r2SCAN gives Ba₃InO [Pm3̄m] a V/N of 33 Å³ per atom. r2SCAN predicts that B3 BeSe has a V/N of 17 Å³ per atom. rVV10 predicts that SiSe₂ [Ibam] (at 6 GPa) has a V/N of 23 Å³ per atom. r2SCAN predicts that LaFeCo₂ [C2/m] has a V/N of 18 Å³ per atom. PET-MAD-S 1.6 (machine-learned potential) gives MgZn₂O₃ [I4/mmm] a V/N of 10 Å³ per atom. r2SCAN predicts that SrO [P6₃/mmc] has a V/N of 17 Å³ per atom. When SrO (Fm-3m) is measured, the volume is 17.01 Å³/atom (diffraction). MACE-MPA-0 (machine-learned potential) gives TiHf₃Mo₂C₃ [P3m1] a V/N of 14 Å³ per atom. BEEF-vdW predicts that NiWF₆ [R3̄] has a V/N of 14 Å³ per atom. PBEsol predicts that YScSe2 [P4/mmm] has a V/N of 22 Å³ per atom. vdW-DF-cx predicts that ordered Rb₂Te₀.₅Se₀.₅ [P4/mmm] has a V/N of 46 Å³ per atom. PBEsol+D3 predicts that Cs₂MgH₄ [I4/mmm] (-2.4% biaxial strain in the (100) plane) has a V/N of 18 Å³ per atom. Measurements on unstrained Cs2MgH4 (Pnma) find a volume of 23.59 Å³/atom (diffraction). r2SCAN+SOC gives RuAl₃ [C2/c] a V/N of 15 Å³ per atom.